First-principles data

formula, space group, system, method, remark, V/N [Å3/atom], measured
SnSi2O6, "C2, no. 5", -, PET-OMAD-S+D3(BJ) (machine-learned potential), -, 13.5, -
Hf-Ag compound Hf2Ag, "I4/mmm, no. 139", -, MACE-MPA-0 (machine-learned potential), -, 20.6, -
SnMg2GeO6, "R3, no. 146", -, DFT-PBEsol, -, 10.5, -
rock-salt zirconium mononitride, "Fm-3m, no. 225", -, WC, -, 11.9, volume 11.99 Å³/atom (diffraction)
YAl5N6 (yttrium aluminum nitride), "P-3m1, no. 164", under 8 GPa, PET-MAD-S 1.6 (machine-learned potential), -, 9.0, -
V6AlSb (vanadium aluminum antimonide), "P-6m2, no. 187", under 7.5 GPa, DFT-r2SCAN, -, 14.0, -
ordered In0.75Ga0.25N, "Pm, no. 6", "biaxial ε∥ = -1%, (001) plane", GFN1-xTB (tight binding), -, 15.9, -
Ga5AlN6, R3, +0.8% uniaxial strain along [0001], DFT-PBE, -, 11.6, -
YScGa4N6, Cm, +0.8% biaxial strain in the (100) plane, DFT-PBEsol, -, 12.8, -
Ge2SiC, "P3m1, no. 156", -, DFT (LDA), -, 16.0, -
tin(II) selenide, "F-43m, no. 216", -, DFT (LDA), -, 35.6, SnSe (Fm-3m): volume 27.27 Å³/atom (diffraction)
Ba2PbTiO6 (barium lead titanium oxide), "Fm-3m, no. 225", -, SevenNet-l3i5+D3(BJ) (machine-learned potential), -, 14.5, -
ordered ZnTe0.5S0.5, "P4/mmm, no. 123", -, DFT-PBEsol, -, 19.5, -
ordered InSb0.5As0.5, "I-42d, no. 122", -, DFT-PBEsol, -, 31.3, -
NbWO4 (niobium tungsten oxide), "P-6m2, no. 187", "biaxial ε∥ = +1%, (0001) plane", PBE+D3(BJ), -, 12.1, -
Re-Mn-Al-Sn compound ReMnAl2Sn2, "P-4m2, no. 115", -, PET-OMat-S (machine-learned potential), -, 18.4, -
Mn4BO7, "P63, no. 173", -, PBE+U, -, 10.8, -
iron diantimonide, "Pnnm, no. 58", "biaxial ε∥ = -0.75%, (010) plane", MACE-MPA-0 (machine-learned potential), -, 20.0, unstrained FeSb2 (Pnnm): volume 20.32 Å³/atom (diffraction)
Nb2TaCN2, "Immm, no. 71", -, DFT-PBEsol, -, 10.7, -
ordered Zr0.6Hf0.4S2, "I4/mmm, no. 139", under 1.5 GPa, PET-MAD-S 1.6 (machine-learned potential), -, 19.8, -
hafnium germanate, "P4/nbm, no. 125", -, SevenNet-0 (machine-learned potential), -, 10.4, HfGeO4 (I41/a): volume 10.34 Å³/atom (diffraction)
CoPt2Ni2Si4, P3m1, -, MACE-MPA-0 (machine-learned potential), -, 14.3, -
Na2MnCoAs2 (sodium manganese cobalt arsenide), "P-4m2, no. 115", "biaxial ε∥ = +1.6%, (110) plane", DFT-PBEsol, doubtful, 18.1, -
InCuSSe, "Pmm2, no. 25", uniaxial [100] strain of -0.75%, MACE-MPA-0 (machine-learned potential), -, 23.5, -
PtNiGe2, P21/m, -, SCAN, -, 14.5, -
CoPd3Si4 (cobalt palladium silicide), "Pm, no. 6", under 8 GPa, DFT-PBE, -, 13.6, -
alpha-zirconium, -, -, DFT-PBEsol, -, 22.5, volume 23.28 Å³/atom (diffraction)
α-VSr2O4, -, -, DFT-PBEsol, doubtful, 12.9, volume 13.22 Å³/atom (diffraction)
SrNb2C2, P2/m, -2% biaxial strain in the (001) plane, DFT-PBEsol, -, 16.6, -
ZrTaC2 (zirconium tantalum carbide), "P4/mmm, no. 123", -, DFT-PBEsol, -, 11.7, -
YAl3N4 (yttrium aluminum nitride), "C2/m, no. 12", -, SevenNet-l3i5+D3(BJ) (machine-learned potential), -, 9.9, -
ordered Mg0.75Zn0.25O, "Cmmm, no. 65", -, DFT-r2SCAN, -, 9.4, -